PET-OMAD-S (machine-learned potential) gives SrCaGe (space group Pnma) a volume of 30 Å^3/atom. In experiments on it, the volume is 30.77 Å³/atom (diffraction).
AM05 gives TaMoC2 (space group P4/mmm) an average DOS within approximately ±0.2 eV of the Fermi level of 0.444 states/eV per atom.
GW (G0W0@PBE) predicts that HfZrO4 (space group P-4m2) (+3% biaxial strain in the (001) plane) has a theoretical bandgap of 5.2 eV.
LDA gives Ti2Si3C5 (space group P3m1) (remark: doubtful) an electron effective mass m* of 0.91 m_e.